crystal; symmetry; case; method; remark; result; observed
WVSi2; Pmm2; +3.6% (010) biaxial strain; PBEsol+SOC; -; calculated band gap 0.0 eV; -
FeSb; P63/mmc; no spin; PBEsol; -; "lattice constant a 3.929 Å; density 8.952 g/cm³; mean distance to the nearest neighbour 2.523 Å"; "FeSb (NiAs type, P63/mmc): a = 4.06, c = 5.13 Å (composition may deviate from nominal); FeSb (hexagonal, P63/mmc): density = 8.05 g/cm³ (X-ray diffraction)"
BaSrTa2O6; Amm2; +0.8% uniaxial strain along [100]; PBEsol; -; volume 13 Å³/atom; -
MgZnSn2O6; Pm; under uniaxial strain of +1.5% in the [010] direction; PET-OMAD-S (machine-learned potential); -; volume 12 Å³/atom; -
SnHgSeTe; R3m; -; PBE+D3(BJ); -; volume 33 Å³/atom; -
Nb2O5; P21/m; -1.2% uniaxial strain along [100]; optB88-vdW; -; hole mass (harmonic mean over directions) 3.826 m_e; -
Cs2LiCoF6; R-3m; -; PBEsol; -; "lattice constant a 6.096 Å; lattice constant c 28.94 Å; density 4.767 g/cm³; mean distance to the nearest neighbour 2.177 Å; shortest distance from Cs to its first shell of neighbours 3.015 Å; longest distance from Cs to its first shell of neighbours 3.112 Å"; -
In2AlAsSb2; I-4m2; -; optB88-vdW; -; "elastic constant C44 29.71 GPa; Poisson's ratio (Hill average) 0.278; Vickers hardness (empirical estimate) 3.445 GPa; longitudinal speed of sound in a polycrystal 3.881 km/s; transverse speed of sound in a polycrystal 2.151 km/s; elastic Debye temperature 224.1 K"; -
cubic perovskite magnesium metastannate; -; -; r2SCAN; -; calculated band gap 1.7 eV; MgSnO3 (phase not stated): optical gap = 3.38 eV (film, direct allowed, spray-deposited from 1:1 Mg:Sn solution, annealed at 500 C, Tauc plot)
dinickel germanide (Ni2Ge); Pnma; -2.25% (001) biaxial strain; LDA; -; density of states within about 0.4 eV of the Fermi level 0.502 states/eV per atom; -
2H-tungsten(IV) selenide; -; -1.2% (0001) biaxial strain; PBE+D3(BJ); -; strain normal to the (0001) plane 0.487 %; -
Sc6GaN7; Immm; -0.5% (100) biaxial strain; PBEsol; doubtful: the gap is so narrow that the bands may be crossed or inverted; calculated band gap 0.1 eV; -
InAl5Sb6; P3m1; -; PBEsol; doubtful; static dielectric constant 14; -
CuGaS2; P4/mmm; -; PBE+D3(BJ); doubtful: it includes the strain energy of another functional's geometry; formation energy -0.4 eV/atom; -
Lu2YSc3O9; P3m1; -; PBEsol; -; hole mass (harmonic mean over directions) 0.927 m_e; -
Hg2ZnTe3; C2; uniaxial [001] strain of +1%, laterally clamped; PBE0@PBE; -; calculated smallest direct gap 1.749 eV; -
Zr2VRu3Si3; Amm2; +2.4% (001) biaxial strain; MACE-MPA-0 (machine-learned potential); -; "energy relative to the unstrained cell 15.70 meV/atom; mean in-plane stress, positive in tension 6.542 GPa"; -
Sr2HfTiO6; I4/m; -; MACE-MPA-0 (machine-learned potential); -; lowest optical phonon at the zone centre (negative if imaginary) -39.69 cm⁻¹; -
Pb2CGe; P3m1; -; optB86b-vdW; -; volume 24 Å³/atom; -
platinum (Pt); -; -; RPBE; -; "elastic constant C44 57.20 GPa; Poisson's ratio (Hill average) 0.399; longitudinal speed of sound in a polycrystal 3.819 km/s; transverse speed of sound in a polycrystal 1.564 km/s; elastic Debye temperature 209.6 K"; C44 = 76.5 GPa (fcc), Poisson's ratio = 0.39 (298 K), longitudinal speed of sound = 4.08 km/s (polycrystal), transverse speed of sound = 1730 m/s (293 K), Debye temperature = 225 K
rock-salt SnTe; Fm-3m; -; r2SCAN; -; bulk modulus 44 GPa; bulk modulus = 37.8 GPa (isotropic average of measured elastic constants)
MnOsPtGa; R3m; under uniaxial strain of +3% in the [0001] direction; PBE; -; volume 15 Å³/atom; -
wurtzite gallium(III) antimonide; P63mc; -; PBE+D3; -; volume 30 Å³/atom; -
Si3CO8; C2; -1.5% (001) biaxial strain; PBEsol; -; "longest distance from O to its first shell of neighbours 1.623 Å; strain normal to the (001) plane 0.286 %"; -
trigonal trimagnesium diantimonide; -; -; PET-OMat-S (machine-learned potential); -; volume 27 Å³/atom; volume = 26.18 Å³/atom (diffraction)
Pt7NiGe4Si4; Pm; +0.5% (001) biaxial strain; SevenNet-l3i5 (machine-learned potential); -; volume 16 Å³/atom; -
YAl2Ge2; P-3m1; -; PBEsol; -; resistivity times mean free path, ρλ (along c) 87.94 10⁻¹⁶ Ω m²; -
TaTiMo2; Cmm2; -; PBEsol; -; volume 16 Å³/atom; -
Ba2VRuO6; Fmmm; -; r2SCAN; -; largest spin moment on one atom 1.190 μB; -
Sn3S5Se; P3m1; -0.75% biaxial strain in the (0001) plane; PBE+D3(BJ); -; "hole mass (harmonic mean over directions) 0.514 m_e; energy relative to the unstrained cell 1.202 meV/atom; mean in-plane stress, positive in tension -1.092 GPa"; -
Tl4O3; -; 2D slab, -1% equibiaxial in-plane strain; PBEsol; -; electron affinity 3.6 eV; -
Ga4Sb3As; P-43m; under uniaxial strain of +2% in the [001] direction; PBEsol; -; "density of states within about 0.2 eV of the Fermi level 0.022 states/eV per atom; energy relative to the unstrained cell 1.934 meV/atom; uniaxial stress, positive in tension 1.233 GPa"; -